cubic GaV4S8
functional: LDA
lattice parameter a: 9.419 Å
measured: a = 9.661 Å (300 K, X-ray powder diffraction)

Ba2BiInSe5 (space group Cmc21)
functional: r2SCAN+rVV10
cohesion energy: 4.03 eV per atom

SmCrO3 (space group Pnma, No. 62)
functional: B3LYP
Debye temperature: 548 K

Zn2Te3O8 (space group C2/c, No. 15)
functional: LDA
heat of formation: -1.42 eV per atom
measured: formation enthalpy = -1722 kJ/mol, or -1.373 eV/atom (powder, 298.15 K, acid-solution calorimetry in 5 N HCl)

Heusler Ni2HfAl
functional: r2SCAN
cohesion energy: 5.45 eV per atom

Eu2O2(SO4) (space group C2/c)
functional: PBE
cell volume per atom: 12.9 Å^3/atom
measured: volume = 12.36 Å³/atom (diffraction)

B1 RbCl
functional: r2SCAN+D4
longitudinal acoustic velocity (vL): 3.20 km/s
vT: 1.74 km/s
Debye temperature: 166 K
measured: longitudinal speed of sound = 3.094 km/s (rock salt, 300 K, Hill average from single-crystal stiffnesses, ultrasonic pulse), transverse speed of sound = 1.65 km/s (298 K), Debye temperature = 165 K

SrSn2Se4 (space group Fdd2, No. 43)
functional: r2SCAN
remark: it relaxed far from the starting structure
calculated min. direct gap: 1.60 eV